Within PBEsol, Sr₂LaAgF₈ (I4/mmm) (on the lattice of Ca2LaAgF8) is found to have a low-frequency dielectric constant of 7.0. CsSiS₃ (P1̄) (+1.5% uniaxial strain along [100], other dimensions held) was studied in r2SCAN, where its low-frequency dielectric constant equals 8.1. Zn₂As₃Br (C2/c) was studied in PBEsol, where its low-frequency dielectric constant equals 15.1. Within r2SCAN, HgGa₂S₂Se₂ (C2) (at 1 GPa) is found to have a low-frequency dielectric constant of 11.7. NaK2Br3 (I4/mmm) (on the lattice of NaK2Cl3) was studied in r2SCAN, where its low-frequency dielectric constant equals 5.0. Within PBEsol, Fr2NbSeCl5 (I4mm) (+1.5% uniaxial strain along [001]) is found to have a low-frequency dielectric constant of 7.3. CaZrPbO₅ (P1̄) (+1.2% uniaxial strain along [100]) was studied in r2SCAN, where its low-frequency dielectric constant equals 33.8. MgTiF6 (Fm-3m) (on the lattice of MgZrF6) was studied in r2SCAN, where its low-frequency dielectric constant equals 8.4. Within PBEsol, HfZr₂GeO₈ (P4̄2m) is found to have a low-frequency dielectric constant of 21.0. Sr2AlO3H (I4mm) (+3% biaxial strain in the (110) plane) was studied in r2SCAN, where its low-frequency dielectric constant equals 12.5. Experimentally, unstrained BiVO4 (C2/c) has a static permittivity of 68 (polycrystal, microwave measurement at 5 GHz). Within r2SCAN, tetragonal scheelite bismuth vanadate (I4₁/a) (-2% biaxial strain in the (001) plane) is found to have a low-frequency dielectric constant of 54.1. Within PBEsol, ScYO4 (Cm) is found to have a low-frequency dielectric constant of 13.3.